PBE run on Ti2MoNbRu4 in Pmmm, -3.6% biaxial strain in the (100) plane finished: lattice parameter along the a axis = 3.162 Å, b-axis length = 5.851 Å, lattice parameter c = 6.269 Å, ρ_calc = 9.864 g cm⁻³, ⟨dNN⟩ = 2.636 Å, distance from niobium to the closest atom in its first coordination shell = 2.722 Å
PBEsol run on cupric sulfide in P42/mmc, tetragonal finished: elastic stiffness constant C44 = -5.08 GPa
PBE run on Mg1 Mn5 S3 Se3 in P3m1, trigonal, -3% biaxial strain in the (10-10) plane finished: largest local magnetic moment (spin contribution) = 4.383 μ_B, strain-induced change in total energy = 8.997 meV atom⁻¹, mean in-plane normal stress in the tension-positive convention = -1.902 GPa
PET-OMat-S (machine-learned potential) run on ordered Cd0.5Zn0.5O in R3m, rhombohedral, -1% biaxial strain in the (0001) plane finished: cell volume per atom = 14.4 Å³ per atom
PBE run on As1 Ga1 In1 P1 in R3m, rhombohedral finished: calculated minimum direct energy gap = 0.155 eV
PBEsol run on C4 Hf5 Nb1 in P-3m1, trigonal finished: E_f = -0.73 eV/atom
rev-vdW-DF2 run on SiGe2C in R3m finished: DOS near EF (about ±0.2 eV) = 0.271 states/eV per atom, Fermi velocity averaged over the Fermi surface = 7.974 10⁵ m/s
Stillinger-Weber (force field) run on Hg3S2Se in P3m1 finished: bulk modulus B = 62 GPa
PBE0@PBE run on Mg1 Pb2 S1 Se2 in Immm, orthorhombic finished: calculated minimum direct energy gap = 2.098 eV
LDA run on tripotassium bismuthide in Fm-3m, cubic, at 2 GPa (remark: doubtful) finished: hole effective mass (harmonic mean over directions) = 0.729 mₑ
PET-OMAD-S (machine-learned potential) run on Ga6AsSb5 in Cm (remark: without LO-TO splitting) finished: highest-frequency Γ mode without LO–TO splitting = 234 1/cm
PET-MAD-S 1.6 (machine-learned potential) run on C1 Ge1 Sn2 in Cm, monoclinic (remark: without LO-TO splitting) finished: highest-frequency Γ mode without LO–TO splitting = 542 1/cm
r2SCAN+rVV10 run on O2 Sn1 Zn1 in P4mm, tetragonal (remark: doubtful: it includes the strain energy of another functional's geometry) finished: E_f = -1.32 eV/atom
LDA run on B2 N1 P1 in Pmm2, orthorhombic, at 1.5 GPa finished: me* = 0.92 mₑ
r2SCAN+D3(BJ) run on Ga2 N1 P1 in P-6m2, hexagonal finished: cell volume per atom = 19.9 Å³ per atom
r²SCAN run on M'-yttrium orthotantalate, started as P2/c (remark: doubtful: it includes the strain energy of another functional's geometry) finished: E_f = -3.57 eV/atom [experiment: formation enthalpy -2067 kJ/mol (M' monoclinic, powder, 298 K, oxide melt solution calorimetry with literature oxide enthalpies)]
MACE-MPA-0+D3(BJ) (machine-learned potential) run on Hf1 S3 Se1 Zr1 in P3m1, trigonal, +3.6% biaxial strain in the (0001) plane finished: strain-induced change in total energy = 26.13 meV atom⁻¹, mean in-plane normal stress in the tension-positive convention = 4.781 GPa
PBEsol run on Ag1 Mo1 in P4/mmm, tetragonal finished: E_f = 0.46 eV/atom
SevenNet-l3i5 (machine-learned potential) run on InCuO in C2/m finished: bulk modulus B = 60 GPa
PBE run on ScInN2 in P-3m1, -2.4% uniaxial strain along [0001] finished: lattice parameter along the a axis = 3.284 Å, lattice parameter c = 15.55 Å, ρ_calc = 6.441 g cm⁻³, ⟨dNN⟩ = 2.287 Å, distance from nitrogen to the closest atom in its first coordination shell = 2.250 Å, longest N bond length in the first coordination shell = 2.327 Å
PW91 run on NaAuBr3 in C2/m finished: calculated minimum direct energy gap = 0.400 eV
PBE run on ordered In0.75Ga0.25S, freestanding sheet finished: ⟨dNN⟩ = 2.474 Å, thickness t measured between outermost atomic centres = 5.176 Å, lattice parameter along the a axis = 3.837 Å, b-axis length = 6.667 Å, average S-site bond length (3 nearest neighbors) = 2.506 Å
LDA run on aluminium nitride in P63/mmc, hexagonal finished: cell volume per atom = 14.4 Å³ per atom [experiment: AlN (P63mc): volume 10.43 Å³/atom (diffraction)]
LDA run on Mo3SnTe8 in Pmm2, +2.25% shear strain between [100] and [001] finished: DOS near EF (about ±0.4 eV) = 0.378 states/eV per atom, strain-induced change in total energy = 1.577 meV atom⁻¹, τ = 0.875 GPa